Simulation summary

Compound & Space group & Functional & Volume per atom [Å³ per atom] & measured \\
\hline
Ta6Ni16Ge7 & Fm-3m & DFT-r2SCAN & 12.5 & - \\
Zr2FeCu & P4/mmm & DFT-r2SCAN & 17.0 & - \\
monoclinic C$_{3}$H$_{5}$NO$_{3}$ & P2$_{1}$/c & r²SCAN+rVV10 & 8.4 & volume = 9.04 Å³/atom (105 K, diffraction) \\
tetragonal Ni$_{5}$InSb & P4/mmm & DFT-r2SCAN & 13.9 & - \\
rhombohedral Pu(NO$_{2}$)$_{3}$ & R3m & DFT-r2SCAN & 12.5 & - \\
orthorhombic Sr$_{2}$RhIr & Amm2 & DFT-r2SCAN & 27.7 & - \\
orthorhombic LiBa$_{3}$Ru$_{2}$O$_{9}$ & Cmcm & DFT-r2SCAN & 13.7 & LiBa3Ru2O9 (P63/mmc): volume = 13.65 Å³/atom (293 K, diffraction) \\
C4H10ClF2N & P21/c & r²SCAN+rVV10 & 8.6 & volume = 9.31 Å³/atom (293 K, diffraction) \\
rhombohedral MgAg$_{2}$Zn$_{9}$ & R$\bar{3}$m & DFT-r2SCAN & 15.3 & - \\
orthorhombic ScZrFe$_{10}$ & Pmmm & DFT-r2SCAN & 13.9 & - \\
K3Ce2PrS6 (potassium cerium praseodymium sulfide) & #12 & r²SCAN+rVV10 & 27.9 & - \\
Nb2RhGa & Pmmm & DFT-r2SCAN & 15.8 & - \\
triclinic Au$_{3}$Ge$_{2}$Sb$_{2}$ & P$\bar{1}$ & DFT-r2SCAN & 21.7 & - \\
Mn12N5 & P-31m & DFT-r2SCAN & 11.5 & - \\
Ti2AgN (titanium silver nitride) & #63 & DFT-r2SCAN & 13.4 & - \\
AgOsCl6 & P42/m & DFT-r2SCAN & 25.3 & - \\